First-principles data

| Crystal | Symmetry | Theory | Magnetic moment [μB per atom] | experimental value |
|---|---|---|---|---|
| rhombohedral PdFe | R-3m | PBEsol | 1.58 | Fe0.5Pd0.5 (alloy, Fm-3m): saturation moment per atom 1.586 μB |
| rhombohedral Ba3FeNiO6 | R-3c | PBE+U | 0.36 | - |
| CrMnCl3Br3 | R3 | rev-vdW-DF2 | 0.12 | - |
| Ba4MnCoO6 | Cc | PBE+U | 0.17 | - |